Simulation summary

Pt<sub>12</sub>NbTa<sub>3</sub> in Fmm2, #42
functional: N12
remark: doubtful: it includes the strain energy of another functional's geometry
heat of formation: -0.68 eV per atom

FeBi2F8 in C2/m, (010) surface, 3.7 Å film
functional: HISS
CBM depth below vacuum: 2.92 eV

Fe<sub>2</sub>O<sub>3</sub> in R-3c, #167, point defect W<sub>Fe</sub>, 1-in-16 replacement
functional: HSE06
remark: doubtful: the cell isn't fully relaxed
density of states within about 0.4 eV of the Fermi energy: 0.008 states/eV per atom
total magnetization of the cell: 44 μ_B
largest local magnetic moment (spin contribution): 4.118 μ_B

In<sub>4</sub>Cu<sub>2</sub>Au in C2/m, #12, (100) surface, 3.6 Å slab
functional: HISS
remark: doubtful: it includes the strain energy of another functional's geometry
surface energy per unit area: 0.86 J/m²

Fe2Co3Ni2, (100) film, about 8 Å thick (on the ordered crystal's own axes), with Cu for the outermost Fe
functional: N12
density of states within about 0.2 eV of the Fermi energy: 1.192 states/eV per atom
spin polarization ratio near the Fermi energy: -71.25 %
largest local magnetic moment (spin contribution): 2.471 μ_B

HgAg<sub>2</sub>GeTe<sub>3</sub>S in P1, #1
functional: PET-OMAD-S (machine-learned potential)
heat of formation: -0.08 eV per atom

SrTl2O2 in R-3m, sheet, 2 layers
functional: vdW-DF3-opt2
IP: 5.20 eV

Ga<sub>2</sub>In<sub>2</sub>Ca in I4/mmm, #139, point defect Ca<sub>i</sub><sup>0</sup>, 25-atom supercell, referenced to the pure elements
functional: PET-MAD-S 1.6 (machine-learned potential)
energy of formation: 1.38 eV

ZrSc<sub>2</sub>Mg<sub>2</sub>, (001) thin film, thickness ≈ 11 Å, indices referred to the ordered cell
functional: MVS
calculated energy gap: 0.00 eV

CaTcF6 in Fm-3m, (001) surface, 8.3 Å film
functional: LDA
E<sub>vac</sub> − E<sub>F</sub>: 5.61 eV

Cu<sub>3</sub>Au<sub>2</sub>, (001) thin film, about 15 Å thick, with silver in place of the outermost gold
functional: LDA
density of states within about 0.2 eV of the Fermi energy: 0.309 states/eV per atom

CoTiGeSi in Pmn2<sub>1</sub>, #31, (100) surface, 7.6 Å slab
functional: WC
density of states within about 0.2 eV of the Fermi energy: 0.747 states/eV per atom

Ti<sub>3</sub>Al<sub>4</sub>C<sub>6</sub> in R-3m, #166, point defect Hf<sub>Ti</sub> (site 2 of 2), 1-in-12 replacement
functional: r²SCAN+SOC
remark: doubtful: it includes the strain energy of another functional's geometry
substitution energy: -0.33 eV

Ga<sub>4</sub>Mn<sub>2</sub>MoTa<sub>5</sub>C<sub>4</sub> in Cm, #8, two dopants in close proximity
functional: PBEsol
density of states within about 0.4 eV of the Fermi energy: 0.485 states/eV per atom
spin polarization ratio near the Fermi energy: -5.58 %
total magnetization of the cell: 4.31 μ_B
largest local magnetic moment (spin contribution): 1.139 μ_B

PbYb in P4/mmm, #123, point defect V<sub>Pb</sub><sup>0</sup>, simulation box of 32 atoms
functional: r2SCAN
mean radial shift ⟨Δr⟩ of the defect's first neighbours (negative if inward): -0.008 angstrom
maximum host-atom displacement Δr<sub>max</sub>: 0.115 angstrom

SnZn<sub>2</sub>GeAs<sub>4</sub> in I-4, #82
functional: PBEsol+D3
enthalpy of mixing ΔH<sub>mix</sub> from the I-42d end members ZnSnAs<sub>2</sub> and ZnGeAs<sub>2</sub>: 4.972 meV/atom

InK<sub>3</sub>Br<sub>4</sub> in I4/mmm, #139
functional: PBEsol
heat of formation: -1.56 eV per atom

α-MoB<sub>2</sub> in P6/mmm, #191
functional: rMS-RPBEl
density of states within about 0.4 eV of the Fermi energy: 0.476 states/eV per atom

In5Ga2As2Sb5 in R3m, neutral Sb-on-In antisite (site 3 of 5), 42-atom cell, from the pure elements
functional: TM
remark: doubtful: it includes the strain energy of another functional's geometry
energy of formation: 1.37 eV

BaSiSe3 in C2/m
functional: HSEsol
average electron effective mass: 0.70 m_0

MgHfSb in P4/nmm, (001) surface, 14.7 Å film
functional: HSE06
calculated energy gap: 0.00 eV

Zn<sub>3</sub>CdS<sub>2</sub>Se<sub>2</sub> in Pm, #6, point defect Zn<sub>Cd</sub><sup>0</sup>, 32-atom supercell, referenced to the pure elements
functional: PBEsol
energy of formation: -0.26 eV

double perovskite WCaSr<sub>2</sub>O<sub>6</sub> in P2<sub>1</sub>/c, #14, point defect Y<sub>Sr</sub>, 1-in-8 replacement
functional: HSE06
remark: doubtful: the run may have ended in a false, metastable or unconverged electronic or spin state
calculated largest E<sub>g</sub> near the Fermi energy: 4.704 eV
calculated electronic gap between occupied and empty levels: 0.000 eV
experiment: undoped WCaSr2O6 (double perovskite, P21/c): band gap = 3.51 eV (powder, optical gap quoted from earlier work)

TiLi<sub>2</sub>TeO<sub>6</sub> in R3, #146, point defect Na<sub>Li</sub> (3-fold site), 1-in-8 replacement
functional: PBEsol
substitution energy: 0.94 eV

Nb<sub>2</sub>Ta<sub>3</sub>TiC<sub>3</sub> in P3m1, #156, point defect W<sub>Ta</sub> (site 1 of 3), 1-in-12 replacement
functional: r²SCAN+D3(BJ)-ATM
density of states within about 0.4 eV of the Fermi energy: 0.421 states/eV per atom

AlInCl<sub>6</sub> in C2, #5
functional: OFR2
remark: doubtful
directionally averaged hole effective mass (harmonic mean): 2.489 m_0

Pt3In2 in P63/mmc
functional: r2SCAN
density of states within about 0.4 eV of the Fermi energy: 0.215 states/eV per atom

Zr<sub>4</sub>Hf<sub>4</sub>Sc<sub>3</sub> in P-1, #2, point defect V<sub>Sc</sub><sup>0</sup> (next to 5 Hf, 2 Sc and 5 Zr), 44-atom supercell, referenced to the pure elements
functional: HSE06
remark: doubtful: it includes the strain energy of another functional's geometry
energy of formation: 2.14 eV

MgAs2O6 in P-31m, (11-20) surface, 7.2 Å film
functional: r2SCAN
calculated energy gap: 2.49 eV

CoRuLaB<sub>2</sub> in I-4m2, #119, (100) surface, 9.4 Å slab
functional: HSE06
E<sub>vac</sub> − E<sub>F</sub>: 4.00 eV

CoIrGe<sub>2</sub> in Fm-3m, #225
functional: PBEsol
remark: doubtful: the average over energy may be far from the value at the Fermi level itself, and can even change the other way
density of states within about 0.4 eV of the Fermi energy: 0.649 states/eV per atom
spin polarization ratio near the Fermi energy: -28.60 %

U<sub>2</sub>N<sub>2</sub>Te in I4/mmm, #139, point defect O<sub>N</sub>, 1-in-10 replacement
functional: HISS
total magnetization of the cell: 21 μ_B
largest local magnetic moment (spin contribution): 1.676 μ_B